[GGA-PBE] cubic perovskite CsPbF3, +0.75% equibiaxial strain in (001) (remark: doubtful; without LO-TO splitting): highest zone-center phonon = 156 cm-1
[GGA-PBE] alpha-Sn in Fd-3m: volume = 36.8 Å³/atom [measured: volume 34.19 Å³/atom (diffraction)]
[PBE+D3(BJ)] Sb2Se2Te in R-3m, +1% biaxial strain in the (0001) plane: energy relative to the unstrained cell = 1.334 meV/atom, mean in-plane stress, positive in tension = 0.786 GPa
[optB88-vdW] Ge2BiSbTe5 in R3m, under 1.5 GPa: volume = 32.0 Å³/atom